| formula | symmetry | system | method | remark | result | experimental value |
|---|---|---|---|---|---|---|
| wurtzite SZn | P63mc | (0001) plane strained biaxially by +2.25% | DFT-LDA | without LO-TO splitting | highest Γ-point phonon frequency 341 1/cm | unstrained SZn (F-43m): highest zone-centre phonon 276.9 cm⁻¹ (inelastic neutron scattering at room temperature) |
| AgCoCuMo | F-43m | - | DFT (PBEsol) | - | E_f 0.41 eV per atom | - |
| ceria (CeO2) | - | (001) plane strained biaxially by -2% | SevenNet-0 (machine-learned potential) | - | softest optical mode frequency at q = 0 (negative if unstable) 250.3 1/cm | - |
| Mo5Pt2Ta | P-4m2 | - | r2SCAN meta-GGA | - | density of states within about 0.2 eV of the Fermi energy 1.012 states/eV per atom | - |
| rutile O2Sn | - | (001) plane strained biaxially by -1.5% | PET-OMAD-S (machine-learned potential) | - | mean atomic volume 11.9 Å^3/atom | unstrained O2Sn (P42/mnm): volume 11.92 Å³/atom (diffraction) |
| sphalerite-type CdTe | - | at a pressure of 3 GPa | DFT (PBE) | doubtful | static relative permittivity 11.4 | CdTe (zincblende, F-43m) at ambient pressure: static permittivity 10.2 (300 K) |
| L12 Pt3Sn | Pm-3m | at a pressure of 12 GPa | PET-OMAD-S (machine-learned potential) | - | incompressibility 277 GPa | - |
| CSi | P3m1 | - | DFT (PBE) | - | mean atomic volume 11.0 Å^3/atom | CSi (R3m): volume 10.33 Å³/atom (diffraction) |
| InN2Zr | P4/nmm | (2,2) superlattice | WC | - | E_f -0.80 eV per atom | - |
| LaZn | Pm-3m | - | DFT (PBEsol) | without LO-TO splitting | highest Γ-point phonon frequency 123 1/cm | - |
| CaGeO3 | R-3c | - | DFT (PBEsol) | - | mean atomic volume 14.2 Å^3/atom | CaGeO3 (Pnma): volume 10.32 Å³/atom (diffraction) |
| NiAs-type NiS | - | - | DFT-LDA | - | mean atomic volume 12.3 Å^3/atom | volume 13.71 Å³/atom (300 K, diffraction) |
| MgO | Fm-3m | +1% biaxial strain in the (111) plane | HSE06@PBE | - | calculated band-gap energy 6.28 eV | unstrained MgO (NaCl type, Fm-3m): band gap 8.0 eV |
| GaN3ScY | P3m1 | under biaxial strain of -2.25% in the (0001) plane, other dimensions fixed | mBJ | - | calculated lowest direct bandgap 2.535 eV | - |
| ordered Cd0.75Hg0.25S | P-43m | - | Stillinger-Weber (force field) | - | mean atomic volume 24.9 Å^3/atom | - |
| ordered Ta0.5Nb0.5N | P-6m2 | (2,2) superlattice | DFT (PBEsol) | - | E_f -1.33 eV per atom | - |